First-principles data

Q: What does r2SCAN+U fit to orders, Monte Carlo give for Co3 Fe6 Ga3 O16 (Pm, monoclinic) (transition: Curie)?
A: The Curie point from a fit to magnetic orderings is 126 K.

Q: What does r²SCAN give for GdHfH4 (P4/mmm)?
A: The theoretical band gap is 0.00 eV.

Task: estimate the r2SCAN+U+rVV10 result for lithium nickel oxide (I4₁/amd, tetragonal).
Answer: largest site-resolved magnetic moment 0.98 μB, net magnetization 0.00 T and E(lowest non-FM order) − E(FM) -6.7 meV per magnetic atom

Q: What does r2SCAN+rVV10 give for Be1 Cs1 Sb1 Se3 (Cmc2₁, orthorhombic)?
A: The magnetization M is 0.00 Bohr magnetons per atom.

Q: What does GGA-PBE give for B3 C2 Nb4 (Cmcm, orthorhombic)?
A: The G is 198.9 GPa and the modulus of elasticity in tension is 484 GPa.

Q: What does a test of r2SCAN+rVV10's magnetic order (no splitting calculated) give for cupric oxide (P4₂/mmc, tetragonal)?
A: The average altermagnetic splitting ⟨ΔE⟩ from HSE06 is 0.000 eV.

Task: estimate the r²SCAN result for Ga1 Ir2 Ti1 (I4/mmm, tetragonal) (remark: the magnetic order is undecided).
Answer: largest site-resolved magnetic moment 0.34 μB, net magnetization 0.17 T, Fermi-level spin polarization magnitude 2 % and E(lowest non-FM order) − E(FM) 5 meV per magnetic atom

When HfSiO4 (I41/amd) is measured, the volume is 10.73 Å³/atom (diffraction).
Task: estimate the GGA-PBE result for hafnium silicate (P6₄22, hexagonal).
Answer: mean atomic volume 13.2 Å³/atom